Simulation summary

formula & space group & system & observed & theory & remark & result \\
\hline
MgPbSSe & No. 160 & - & - & LDA & - & single-crystal elastic constant C13 48.99 GPa; single-crystal elastic constant C33 108.5 GPa; single-crystal elastic constant C44 46.86 GPa; Poisson's ratio ν$_H$ in the Hill approximation 0.273; aggregate compressional wave velocity V$_P$ 4.260 km s⁻¹; S-wave velocity of the polycrystalline material 2.379 km s⁻¹ \\
MgZnO$_2$ & No. 26 & uniaxial ε_[100] = +2%, ε$_⊥$ = 0 & - & PET-OMat-S+D3(BJ) (machine-learned potential) & - & E$_{strain}$ 2.751 meV/atom; tension-positive uniaxial stress 3.656 GPa \\
TaNbCo$_6$ & No. 187 & ε_[0001] = +2.4%, uniaxial & - & PBEsol & - & average volume per atom 11.7 A^3/atom \\
wurtzite InSb & - & biaxially strained by +3% in the (11-20) plane & unstrained InSb (zinc blende, F-43m): highest zone-centre phonon = 180 cm⁻¹ (Raman spectroscopy) & LDA & without LO-TO splitting & highest phonon wavenumber at q = 0 (without LO–TO splitting) 175 cm⁻¹ \\
tetragonal YC$_2$ & - & biaxially strained by +2% in the (100) plane & - & LDA & - & density of states within about 0.2 eV of the Fermi energy 0.273 states/eV per atom; mean carrier speed at the Fermi energy 9.015 10⁵ m/s \\
WMoRu$_6$ & No. 187 & - & - & PET-OMat-S (machine-learned potential) & - & min. optical phonon freq. at Γ (imag. as negative) 86.18 cm⁻¹ \\
Ga$_2$AlAs$_3$ & No. 156 & biaxially strained by -1.2% in the (0001) plane & - & PW91 & - & directional harmonic mean hole mass ⟨1/m$_h$*⟩⁻¹ 0.156 m0 \\
SnS$_2$ & No. 227 & - & - & PET-OMAD-S+D3(BJ) (machine-learned potential) & - & G$_{Hill}$ 30.28 GPa; E$_{Hill}$ 74.46 GPa; single-crystal elastic constant C11 73.61 GPa; single-crystal elastic constant C12 32.07 GPa; single-crystal elastic constant C44 38.97 GPa \\
Sb$_2$Te$_3$ & - & ultrathin sheet, +3% equibiaxial in-plane strain & - & PBE+D3(BJ) & - & E$_{strain}$ 12.47 meV/atom; average in-plane stress (tensile positive) 2.121 N/m \\
YSc$_2$In$_2$N$_5$ & No. 8 & - & - & MACE-MPA-0 (machine-learned potential) & without LO-TO splitting & highest phonon wavenumber at q = 0 (without LO–TO splitting) 552 cm⁻¹ \\
Sn$_2$Si$_6$C$_5$Ge$_3$ & No. 156 & +1.5% shear, axes [1-100] and [0001] & - & TPSS & - & density of states within about 0.4 eV of the Fermi energy 0.171 states/eV per atom \\
In2NTe & R-3m & - & - & PW91 & - & density of states within about 0.2 eV of the Fermi energy 0.407 states/eV per atom; mean carrier speed at the Fermi energy 6.753 10⁵ m/s \\
Ru$_4$GeSi$_3$ & No. 146 & biaxially strained by -1.5% in the (0001) plane & - & PET-OMat-S (machine-learned potential) & - & E$_{strain}$ 7.352 meV/atom; average in-plane stress (σ$_{xx}$ + σ$_{yy}$)/2 (tensile > 0) -5.908 GPa \\
TiAlSc$_2$O$_6$ & No. 155 & - & - & PBE & - & ΔH$_f$ -3.00 eV per atom \\
Ge$_3$Si$_3$N$_8$ & No. 5 & ε_[100] = +1%, uniaxial & - & PET-MAD-S 1.6 (machine-learned potential) & - & E$_{strain}$ 1.158 meV/atom; tension-positive uniaxial stress 3.594 GPa \\
Co$_3$Ni$_3$Sb$_2$ & No. 99 & - & - & PBEsol & - & density of states within about 0.2 eV of the Fermi energy 0.748 states/eV per atom; spin polarization near the Fermi level -23.67 %; highest spin moment of any atom 0.546 μ_B \\
EuAgNiP$_2$ & No. 119 & - & - & PBEsol & - & crystal density 7.834 g cm⁻³; average nearest-neighbor distance 2.488 Å; cell length a 4.017 Å; length of lattice vector c 9.994 Å; average nearest-neighbor distance at the 16-coordinate Eu site 3.132 Å \\
CaIrO3-type Ga$_2$O$_3$ & - & - & - & PBEsol & - & relative energy vs. the C2/m polymorph 252.2 meV/atom \\
GaAl$_2$Sb$_3$ & No. 119 & ε_[001] = -0.5%, uniaxial & - & MACE-MPA-0 (machine-learned potential) & without LO-TO splitting & highest phonon wavenumber at q = 0 (without LO–TO splitting) 292 cm⁻¹ \\
BAlNP & No. 26 & - & - & MACE-MPA-0 (machine-learned potential) & - & average volume per atom 12.0 A^3/atom \\
GeSi$_2$N$_4$ & No. 6 & biaxially strained by -1.6% in the (100) plane & - & PBEsol & - & calculated band gap 3.48 eV \\
ZnSiO$_3$ & No. 72 & biaxially strained by -0.75% in the (001) plane & unstrained ZnSiO3 (amorphous): density = 3.86 g/cm³ (glass) & PBE & - & cell length a 9.399 Å; unit-cell edge length b 10.93 Å; length of lattice vector c 5.565 Å; crystal density 3.287 g cm⁻³; average nearest-neighbor distance 1.699 Å; smallest first-neighbour distance of oxygen 1.632 Å \\
Cd$_2$ZrTiO$_4$S$_2$ & No. 107 & - & - & LDA & - & ΔH$_f$ -2.12 eV per atom \\
C14 Laves phase TiFe$_2$ & No. 194 & - & - & RPBE & - & total magnetic moment per atom 0.50 μ_B/atom \\